Calculated properties

When ZnIn2 in I4/mcm is calculated with PET-OMAD-S (machine-learned potential), the volume is 21.5 Å^3/atom.
Measurements on unstrained TiO2 (P42/mnm) find a volume of 10.41 Å³/atom (diffraction). We ran GFN1-xTB (tight binding) on TiO$_{2}$ in P3$_{2}$21, #154 (-0.8% biaxial strain in the (0001) plane) and found that its volume is 16.9 Å^3/atom.
When ZnSn$_{3}$O$_{4}$ in I4mm, #107 (+2% uniaxial strain along [001]) is calculated with PBE+U+D3(BJ)-ATM, the volume is 17.6 Å^3/atom.
We ran PW91 on PtCoOSe in R3m, #160 (+0.75% uniaxial strain along [1-100]) and found that its volume is 14.4 Å^3/atom.
When Cd$_{2}$HgSe$_{3}$ in P3m1, #156 is calculated with PET-OMat-S+D3(BJ) (machine-learned potential), the volume is 29.0 Å^3/atom.
When KInTe2 (I4/mcm) is measured, the volume is 33.53 Å³/atom (diffraction). We ran PET-MAD-S 1.6 (machine-learned potential) on KInTe$_{2}$ in I4/mcm, #140 and found that its volume is 35.0 Å^3/atom.
We ran PBEsol on cubic CsSnBr$_{3}$ (+0.5% biaxial strain in the (110) plane) and found that its volume is 38.8 Å^3/atom.
We ran PET-MAD-S 1.6 (machine-learned potential) on ZrTa$_{3}$Si$_{2}$ in Pmc2$_{1}$, #26 (+3% biaxial strain in the (001) plane) and found that its volume is 17.4 Å^3/atom.
When PtPdSi$_{2}$ in Pmn2$_{1}$, #31 is calculated with AM05, the volume is 14.6 Å^3/atom.
We ran PBEsol on BaZrPb$_{2}$Se$_{7}$ in Imma, #74 (at 1.5 GPa) and found that its volume is 29.1 Å^3/atom.
When Sb4SSeTe4 in C2/m (at 4 GPa) is calculated with PBE+D3(BJ), the volume is 27.0 Å^3/atom.
We ran CHGNet 0.3.0 (machine-learned potential) on CdIn in P$\bar{6}$m2, #187 and found that its volume is 25.3 Å^3/atom.